First-principles data

formula & symmetry & system & theory & result & measured \\
\hline
intermetallic MnRuSn$_{4}$ & I422 & - & SevenNet-0 (machine-learned potential) & mean atomic volume 20.4 Å^3/atom & - \\
AlBN$_{2}$ & R3m & - & DFT-PBEsol & effective mass of electrons 0.42 m_0 & - \\
Mg$_{2}$Cd$_{2}$Se$_{3}$Te & P3m1 & +2.4% isotropic strain within the (0001) plane & SevenNet-0+D3(BJ) (machine-learned potential) & total energy per atom referenced to zero strain 7.115 meV per atom; mean biaxial stress (tension positive) 1.590 GPa & - \\
Na4SnO3 & Cc & - & MACE-MPA-0 (machine-learned potential) & mean atomic volume 17.3 Å^3/atom & - \\
Zr2CS MAX phase & P63/mmc & at 5 GPa & SCAN & N(E) within ~0.2 eV of E$_{F}$ 0.188 states/eV per atom & - \\
ScIn$_{3}$Al$_{2}$N$_{6}$ (scandium indium aluminum nitride) & Cm & - & HSEsol & computed minimum direct band gap 2.427 eV & - \\
rock-salt lead(II) telluride & Fm$\bar{3}$m & -1.5% isotropic strain within the (110) plane & GW (G₀W₀@PBE) & computed band gap 0.98 eV & unstrained PbTe (Fm-3m): band gap = 0.3 eV (298 K) \\
SnGe$_{2}$SiO$_{8}$ & P2/m & -0.5% isotropic strain within the (001) plane & rigid-ion Morse (force field) & total energy per atom referenced to zero strain 0.685 meV per atom; mean biaxial stress (tension positive) -2.256 GPa & - \\
galena (PbS) & Fm-3m & - & DFT-r2SCAN & Voigt–Reuss–Hill shear modulus 32.32 GPa; E$_{VRH}$ 81.82 GPa; elastic stiffness coefficient c$_{11}$ 139.2 GPa; elastic stiffness coefficient c$_{12}$ 17.66 GPa; elastic stiffness coefficient c$_{44}$ 20.58 GPa & shear modulus = 31.9 GPa (295 K, Voigt-Reuss-Hill average of measured elastic constants), Young's modulus = 70.2 GPa (300 K, from measured sound speeds, ultrasonic pulse-echo), C11 = 127 GPa (rock salt, 300 K), C12 = 29.8 GPa (cubic), C44 = 24.8 GPa (galena, single crystal, 298 K) \\
purple plague (AuAl2) & Fm-3m & -1.6% uniaxial strain along [001] & DFT-PBE & density 7.524 g/cm³; average distance from each atom to its closest neighbor 2.620 angstrom; shortest Al nearest-neighbour distance 2.620 angstrom; longest Al–neighbour distance in the first coordination sphere 2.620 angstrom; mean strain normal to the load axis 0.640 % & unstrained AuAl2 (C1, Fm-3m): density = 7.5 g/cm³ \\
CuCo$_{5}$S$_{8}$ (copper cobalt sulfide) & F$\bar{4}$3m & - & DFT-PBEsol & N(E) within ~0.4 eV of E$_{F}$ 0.560 states/eV per atom & - \\
intermetallic CoNi$_{2}$TiAl$_{4}$ & Pmmm & - & DFT-PBEsol & computed band gap 0.00 eV & - \\